Computed values

According to CAM-B3LYP, MgZn2O3 (space group P31m) has a calculated band-gap energy of 6.39 eV. In experiments on MgZn2O3 (alloy, P63mc), the band gap is 3.99 eV (film, optical transmission).
According to PBEsol, TaNiP (space group P-6m2) (on the lattice of HfNiP) (remark: doubtful) has an in-plane Drude plasma frequency of 1.679 eV.
At the PBEsol level, V$_2$HfN (space group P4/nmm) (on the lattice of HfTa2N) shows a net magnetic moment μ of 0.12 μB/atom.
According to HSE06, WSnSrO$_6$ (space group P312) has an electron effective mass m* of 0.73 m_0.
According to r2SCAN, HfCo$_2$Sc (space group Fm$\bar{3}$m) has a formation energy per atom of -0.42 eV per atom.
At the PET-OMAD-S (machine-learned potential) level, AlGaS$_2$Se (space group Cm) (+2.4% uniaxial strain along [010], other dimensions held) shows an E(ε) − E(0) of 3.843 meV atom⁻¹ and a uniaxial stress (+ tensile, − compressive) of 2.216 GPa.
At the evGW@r2SCAN level, AgRb$_4$H$_5$ (space group R$\bar{3}$m) shows a calculated band-gap energy of 3.24 eV.
At the r2SCAN level, AlRhNi$_2$ (space group P4/mmm) shows a net magnetic moment μ of 0.30 μB/atom.
At the B1WC level, ordered KCsS$_{0.5}$Se$_{0.5}$ (space group P4mm) shows a calculated E$_g$ (direct) of 2.714 eV and a median energy of optical excitations of 6.202 eV.
According to r2SCAN, Al$_3$Ag (space group Pmmm) has an intrinsic resistivity at 300 K of 5.6 μΩ-cm.
At the PBEsol level, ZnAuSr (space group Imma) (on the lattice of SrRhZn) shows an intrinsic resistivity at 300 K of 17.9 μΩ-cm.
According to r2SCAN, PbHg$_2$SSe$_2$ (space group P3m1) has a calculated band-gap energy of 0.29 eV.
According to SevenNet-l3i5 (machine-learned potential), Ga$_6$Co$_3$Ru$_2$Fe (space group C2/m) has a B$_0$ of 166 GPa.
According to MS-B86bl, RhMn$_2$Ge (space group P4/mmm) has a calculated band-gap energy of 0.00 eV.
According to r2SCAN+D3(BJ), HfGaInMgO$_6$ (space group R3) has a hole effective mass (harmonic mean over directions) of 2.415 m_0, a highest phonon frequency at q = 0 for the cell used in the calculation of 686.0 cm^-1 and a formation energy referenced to the R3 phases of MgGa$_2$HfO$_6$ and MgIn$_2$HfO$_6$ of 14.39 meV atom⁻¹.
According to PBEsol, Cu$_6$AgGe (space group P$\bar{6}$m2) has a near-Fermi-level density of states (DOS, window half-width ≈ 0.2 eV) of 0.311 states/eV per atom, a Hill-averaged shear modulus G$_H$ of 46.51 GPa, an E$_{VRH}$ of 126.5 GPa, an elastic tensor component C$_{11}$ of 220.5 GPa, an elastic tensor component C$_{12}$ of 131.3 GPa and an elastic tensor component C$_{13}$ of 102.0 GPa.